Computed values

With r2SCAN+rVV10, we obtain for Yb-211 (BaYb2CuO5) a heat of formation of -2.84 eV per atom.

With DFT (PBEsol), we obtain for w-InN a cell length a of 3.537 Å and a unit cell dimension c of 5.713 Å. When InN (P63mc) is measured, a = 3.545 Å (300 K).

Calculations on LuFe2O4 (R-3m) with r2SCAN meta-GGA yield a heat of formation of -2.35 eV per atom.

With rVV10, we obtain for rock-salt EuSe (Fm-3m) (remark: the same as without the splitting, since it is a metal in rVV10) a highest Γ-point phonon frequency including LO-TO splitting of 140 cm^-1. Experiment gives it a zone-centre LO phonon of 176 cm⁻¹ (cubic, 4.2 K, Raman scattering).

Calculations on perovskite EuMnO3 with PBE0 yield a compression modulus of 156 GPa. Experimentally, EuMnO3 (Pnma) has a bulk modulus of 170 GPa (orthorhombic perovskite, 300 K, synchrotron powder XRD in diamond anvil cell).

With revPBE+D3, we obtain for Sr(NO3)2 (Pa-3) an optical dielectric constant of 2.49. When it is measured, the electronic permittivity is 2.46.

Calculations on MgCr2O4 (Fd-3m) with rev-vdW-DF2 yield a V/N of 10.4 Å^3/atom. Experiment gives it a volume of 10.33 Å³/atom (diffraction).

With DFT (PBEsol), we obtain for monoclinic Cu2GeS3 (Cc) an elastic tensor component C33 of 146 GPa, an elastic tensor component C44 of 29.7 GPa and an elastic tensor component C66 of 42.0 GPa.

With DFT (PBE), we obtain for A15 Zr3Au a V/N of 21.1 Å^3/atom. In the lab, it shows a volume of 20.64 Å³/atom (diffraction).

Calculations on AuTeI (P21/c) with r2SCAN+D4 yield a calculated E_gap of 1.11 eV. Measurements on AuTeI (P21/c) find an optical gap of 0.9 eV (approximate value, spectral reflectance).

With DFT (PBEsol), we obtain for A15 V3Sn (Pm-3n) a cell length a of 4.900 Å. As measured, V3Sn (Pm-3n) has a = 4.984 Å (A15).

Calculations on KFeO2 (Pbca) with HSEsol yield a calculated E_gap of 4.70 eV.

With r2SCAN+D4, we obtain for SbSeI (Pnma) (remark: without LO-TO splitting) a highest Γ-point phonon frequency of 221 cm^-1. Experiment gives SbSeI (Pnma) a highest zone-centre phonon of 207 cm⁻¹ (film, Raman).

Calculations on geikielite (MgTiO3) (at the r2SCAN geometry) with CAM-B3LYP yield a calculated Eg^dir of 8.52 eV. As measured, MgTiO3 (R-3) has a band gap of 3.7 eV (298 K).

With BLYP, we obtain for PbVO3Cl (Pnma) (remark: it relaxed far from the starting structure) a heat of formation of -2.00 eV per atom.

Calculations on Ru2VSi (Fm-3m) with LAK yield a cell length a of 5.959 Å.